DFT results

* MgSnO3 in P4mm: GW (G0W0 from PBE) calculated bandgap energy 2.8 eV [experiment: MgSnO3 (phase not stated): optical gap 3.38 eV (film, direct allowed, spray-deposited from 1:1 Mg:Sn solution, annealed at 500 C, Tauc plot)]
* TaNbMo2Co8 in P3m1, +2% uniaxial strain along [1-100]: r2SCAN calculated bandgap energy 0.0 eV
* Ni2ZnGe in Fm-3m, at 1.5 GPa: PBE+SOC calculated bandgap energy 0.0 eV
* ordered AlSe0.5S0.5, 2D form: PBE0@PBE calculated bandgap energy 3.5 eV
* LaAgPb5 in P4/mmm, (001)-plane biaxial strain: +1.5%, cell clamped out of plane: PBEsol calculated bandgap energy 0.0 eV
* ordered TiSe0.5Te1.5 in P3m1, lattice fixed to that of Mo2SeTe3: HSE06 calculated bandgap energy 0.0 eV
* γ-HMnO2 in P21/c: HSE06 calculated bandgap energy 3.2 eV
* Co2NI in P-4m2: revPBE calculated bandgap energy 0.0 eV
* HgGeSe2, 2D form: PBEsol (remark: doubtful: the gap is so narrow that the bands may be crossed or inverted) calculated bandgap energy 0.1 eV
* La3Ta2N3O4 in I-4m2: r2SCAN calculated bandgap energy 0.0 eV
* ordered GaTe0.5Se0.25S0.25 in P3m1: r²SCAN+D3(BJ) calculated bandgap energy 0.8 eV
* ordered Zn0.5Cd0.25Hg0.25Te in P-42m: HSE06@PBE calculated bandgap energy 1.1 eV
* KLaRu2O6 in P4/mmm, under biaxial strain of -1% in the (100) plane: PBEsol calculated bandgap energy 0.0 eV
* HfZrO4 in Cmmm, +2% uniaxial strain along [100]: HSE06@PBE calculated bandgap energy 5.5 eV
* Ni8GeSi7 in Cm, +1.6% biaxial strain in the (001) plane: r2SCAN calculated bandgap energy 0.0 eV
* TaNb2AsP2 in Cm, uniaxial strain ∥ [100]: +2%: r²SCANh calculated bandgap energy 0.0 eV
* CSi2 in P3m1: rev-vdW-DF2 calculated bandgap energy 0.0 eV
* t-HfO2: HSE06@PBE calculated bandgap energy 6.5 eV [experiment: HfO2 (phase not stated): band gap 6.0 eV]
* Rh4PAs in R-3m: PBEsol calculated bandgap energy 0.0 eV
* La2SnN2S2 in P-6m2, P = 2 GPa: HSE06 (remark: doubtful: the step to a band edge, which was taken from another method's bands, may not hold here) calculated bandgap energy 0.0 eV
* Li2TaVO6 in R-3: LAK calculated bandgap energy 1.9 eV
* ordered CsSnBr1.5I1.5 in Pmmm: LDA calculated bandgap energy 0.0 eV [experiment: CsSnBr1.5I1.5 (alloy, Pm-3m): band gap 1.56 eV (diffuse reflectance)]
* ordered BaZr0.5Ti0.5O3 in Fm-3m: B3LYP calculated bandgap energy 4.2 eV [experiment: BaZr0.5Ti0.5O3 (alloy, Pm-3m): band gap 3.3 eV (diffuse reflectance)]
* Na4CuPdF8 in P-1: HSE06 calculated bandgap energy 3.5 eV